W substituting for V in CaV2O5 (Pmmn) (1 in 8) was studied in HSE06 (remark: doubtful: the run may have ended in a false, metastable or unconverged electronic or spin state), where its calculated widest gap near the Fermi level equals 1.335 eV, its calculated gap between filled and empty levels equals 0.000 eV, its net spin moment of the cell equals 0.000 μB and its largest spin moment on one atom equals 1.074 μB. barium manganese tetrafluoride (Cmc2_1) was studied in PBEsol (remark: not the ground state; doubtful: two programs disagree under PBEsol), where its calculated widest gap near the Fermi level equals 1.720 eV and its calculated gap between filled and empty levels equals 1.720 eV. Pb_In (site 2 of 6) in In6AlP7 (R3m) (substitution level 1/18) was studied in r2SCANh, where its calculated widest gap near the Fermi level equals 0.758 eV and its calculated gap between filled and empty levels equals 0.000 eV. In3GaAs3Sb (P1) was studied in PBE0-1/3 (remark: doubtful), where its calculated widest gap near the Fermi level equals 1.004 eV and its calculated gap between filled and empty levels equals 1.004 eV. Within DD-r2SCANH, S_P^× in KNa2PO3S (Cm) (periodic cell with 32 atoms) is found to have a calculated widest gap near the Fermi level of 4.227 eV, a calculated gap between filled and empty levels of 4.227 eV, a net spin moment of the cell of 1 μB and a largest spin moment on one atom of 0.478 μB. Within HSE12s, S_Sn^× in a sheet of ZrSnS4 (periodic cell with 36 atoms) is found to have a calculated widest gap near the Fermi level of 2.046 eV and a calculated gap between filled and empty levels of 2.046 eV. Within HSE06, Lu_Ta in wolframite-type gallium orthotantalate (substitution level 1/8) is found to have a calculated widest gap near the Fermi level of 3.153 eV, a calculated gap between filled and empty levels of 1.804 eV and a largest spin moment on one atom of 0.709 μB. As measured, undoped GaTaO4 (P2/c) has a band gap of 4.61 eV (powder, diffuse reflectance). Within vdW-DF-cx, O_i^× in bismuth orthovanadate (Pnna) (periodic cell with 48 atoms) is found to have a calculated widest gap near the Fermi level of 1.535 eV and a calculated gap between filled and empty levels of 1.535 eV.